wurtzite BeO (P63mc): calculated and measured properties

C33
- experiment: 492 GPa (bromellite)
- experiment: 491.6 GPa (single crystal, 300 K)
- experiment: 494 GPa (bromellite)
- experiment: 490 GPa (from X-ray data)
- calculated, r²SCAN+rVV10: 506 GPa
- calculated, BEEF-vdW: 477 GPa
- calculated, SCAN: 505 GPa
- calculated, revPBE+D3: 485 GPa
- calculated, DFT-LDA: 506 GPa
- calculated, DFT (PBE): 462 GPa
- calculated, DFT (PBEsol): 474.3 GPa
- calculated, HSE06 hybrid DFT: 502 GPa
- calculated, PBE0: 502 GPa
- calculated, HSE06+D3: 521 GPa
- calculated, r2SCAN meta-GGA: 494 GPa
- calculated, r²SCAN0: 526 GPa
- calculated, RPBE: 439 GPa
- calculated, rVV10: 468 GPa

Cohesive energy
- experiment: 6.0403 eV per atom (hexagonal, 0 K)
- experiment: 6.12 eV per atom (heats of formation)
- experiment: 1172 kJ/mol, or 6.073 eV per atom (heats of formation)
- experiment: 6.07 eV per atom (atomization enthalpy at 298 K, from measured heats, thermochemical cycle)
- calculated, the RPA on formation and cohesion (on PBEsol's orbitals): 5.82 eV/atom
- calculated, r²SCAN+rVV10: 6.39 eV/atom
- calculated, r2SCAN meta-GGA: 6.3 eV/atom
- calculated, AFQMC: 6.194 eV/atom
- calculated, the RPA on formation and cohesion (on r²SCAN's orbitals): 5.9 eV/atom
- calculated, AFQMC on cohesion (with the RPA's size correction): 6.19 eV/atom
- calculated, DFT (PBE): 6.16 eV/atom
- calculated, diffusion Monte Carlo on cohesion (with LDA's fixed nodes): 6.1 eV/atom

C11
- experiment: 470 GPa (bromellite)
- experiment: 460 GPa (from X-ray data)
- experiment: 460.6 GPa (bromellite, single crystal)
- calculated, PBE0: 464 GPa
- calculated, r²SCANh: 471 GPa
- calculated, DFT (PBEsol): 435.9 GPa
- calculated, HSE06 hybrid DFT: 464 GPa
- calculated, RPBE: 410 GPa
- calculated, DFT-LDA: 464 GPa
- calculated, r²SCAN0: 485 GPa
- calculated, vdW-DF-cx: 425 GPa
- calculated, PET-OMAD-S (machine-learned potential): 413.7 GPa
- calculated, revPBE: 413 GPa
- calculated, DFT (PBE): 428 GPa
- calculated, LAK: 464 GPa
- calculated, r2SCAN meta-GGA: 455 GPa
- calculated, optB88-vdW: 442 GPa